| formula | space group | case | theory | result | experiment |
|---|---|---|---|---|---|
| AgVP2 | R-3m | - | PBEsol | mean Fermi velocity 3.105 10⁵ m/s | - |
| CsAgO | I4/mmm | starting from the I4/m structure | HSE06@PBE | calculated band gap 2.90 eV | - |
| Ga2CS | R3m | uniaxially strained by +2% along [0001] | AM05 | volume 16.4 Å³ per atom | - |
| AlCu | R-3m | under biaxial strain of +0.5% in the (10-10) plane | CHGNet 0.3.0 (machine-learned potential) | volume 14.0 Å³ per atom | unstrained AlCu (C2/m): volume = 14.03 Å³/atom (diffraction) |